DFT results

Q: What does an optimally tuned hybrid with spin-orbit coupling give for Ag2RbSbS4 in P3_221, no. 154 (cell and ions relaxed in r2SCAN+rVV10)?
A: The computed bandgap is 2.19 eV.

Q: What does OFR2 give for zinc-blende GaAs in F-43m?
A: The volume is 22.5 Å³/atom.
When it is measured, the volume is 22.59 Å³/atom (diffraction).

Task: estimate the vdW-DF2 result for rock-salt EuSe in Fm-3m.
Answer: ωTO(Γ) 118 1/cm
Experimentally, it has a zone-centre TO phonon of 134 cm⁻¹ (cubic, 2 K, IR measurement).

Q: What does r²SCAN give for FeBaSi4O10 in P4/ncc, no. 130?
A: The ΔHf is -2.88 eV per atom.